Computed values

Task: estimate the r2SCAN result for monoclinic Ti₃Mo₄ (C2/m, no. 12).
Answer: volume per atom 15.9 Å^3/atom

Q: What does PBE give for Cd6SSe5 (Cm)?
A: The volume per atom is 28.9 Å^3/atom.

Q: What does PBEsol give for rhombohedral scandia (Sc₂O₃) (R3m, no. 160)?
A: The volume per atom is 12.1 Å^3/atom.
In the lab, Sc2O3 (Ia-3) shows a volume of 11.89 Å³/atom (296 K, diffraction).

Task: estimate the r2SCAN result for TaPbS2 (P63/mmc).
Answer: volume per atom 22.0 Å^3/atom

Q: What does PBE+D3(BJ) give for trigonal Ga₂S₂Se (P3̄m1, no. 164)?
A: The volume per atom is 22.7 Å^3/atom.

Task: estimate the GFN1-xTB (tight binding) result for trigonal Ge₅Si (P3m1, no. 156) ((0001) in-plane biaxial strain of +2%).
Answer: volume per atom 24.6 Å^3/atom

Q: What does PBEsol give for Ti3SeS2 (P-6m2)?
A: The volume per atom is 15.0 Å^3/atom.

Q: What does MEAM (force field) give for orthorhombic MnFeCo₂ (Cmm2, no. 35)?
A: The volume per atom is 11.5 Å^3/atom.